DFT results

With r2SCAN, we obtain for AsNaSe$_{2}$ in R$\bar{3}$m, rhombohedral a calculated band-gap energy of 1.00 eV. In the lab, AsNaSe2 (Pc) shows a band gap of 1.75 eV (powder, optical absorption edge).
With PET-OMat-S (machine-learned potential), we obtain for MnCoGa in I4mm a G$_{Hill}$ of 52.04 GPa, an aggregate Young's modulus Y (VRH) of 138.0 GPa, a C$_{11}$ of 156.7 GPa, a C$_{12}$ of 123.1 GPa, a C$_{13}$ of 111.1 GPa and a C$_{33}$ of 187.5 GPa.
Calculations on GaInSb in P6$_{3}$/mmc, hexagonal with SevenNet-l3i5 (machine-learned potential) yield a G$_{Hill}$ of 2.62 GPa, an aggregate Young's modulus Y (VRH) of 7.70 GPa, a C$_{11}$ of 45.76 GPa, a C$_{12}$ of 42.42 GPa, a C$_{13}$ of 36.99 GPa and a C$_{33}$ of 44.28 GPa.
Calculations on GaInN$_{4}$Sc$_{2}$ in P3m1, trigonal (uniaxially strained by +0.8% along [0001]) with evGW0@r2SCAN yield a calculated direct band gap of 2.515 eV.
Calculations on K$_{2}$Se$_{4}$TaTl in I$\bar{4}$2m, tetragonal ((001) plane strained biaxially by -3.6%) with HSE06+BSE yield an exciton binding energy (lowest direct state) of 0.387 eV.
With r2SCAN, we obtain for As$_{4}$Cd$_{4}$CsK$_{2}$Rb in C2/m, monoclinic (uniaxially strained by -1.2% along [001]) (remark: without LO-TO splitting) an ω$_{max}$(Γ) of 205 cm-1.
Calculations on K$_{2}$Li$_{2}$S$_{4}$Th in C2/m, monoclinic with PBEsol yield a G$_{Hill}$ of 16.52 GPa, an aggregate Young's modulus Y (VRH) of 42.55 GPa, a Poisson's ratio from the Hill-averaged bulk and shear moduli of 0.288, a v$_{L}$ (polycrystal) of 3.962 km s⁻¹ and a transverse sound velocity v$_{t}$ of the polycrystalline aggregate of 2.161 km s⁻¹.
With HISS, we obtain for Ag5Al in P4/mmm (at 6 GPa) a mean atomic volume of 16.3 Å^3/atom.
Calculations on Au$_{2}$In$_{8}$NiPd in I4/mmm, tetragonal with PBEsol yield a mean atomic volume of 21.7 Å^3/atom.
Calculations on BeS$_{3}$Zn$_{2}$ in Imm2, orthorhombic (under 9 GPa) with r2SCAN+D3(BJ)-ATM yield a static dielectric constant κ of 7.5.
With r2SCAN, we obtain for HfN$_{2}$Sc in R$\bar{3}$m, rhombohedral a phonon contribution to the basal-plane electrical resistivity at 300 K of 10.92 μΩ cm, a phonon resistivity ρ$_{ph}$ parallel to c at T = 300 K of 10.93 μΩ cm, an e-ph coupling constant of 0.438 and an electronic MFP λ$_{e}$ (T = 300 K) of 9.811 nm.
With r2SCAN, we obtain for Br$_{5}$GaK$_{4}$ in I4, tetragonal ((001) plane strained biaxially by +3%) a lattice parameter along the a axis of 10.66 Å, a cell parameter along the c axis of 6.536 Å, a crystallographic density D$_{x}$ of 2.797 g/cm3, an average nearest-neighbor distance ⟨d$_{NN}$⟩ of 3.160 Å, a minimum first-shell coordination distance d$_{min}$ of Ga of 2.749 Å and a maximum distance from Ga to its first-shell neighbors of 3.335 Å.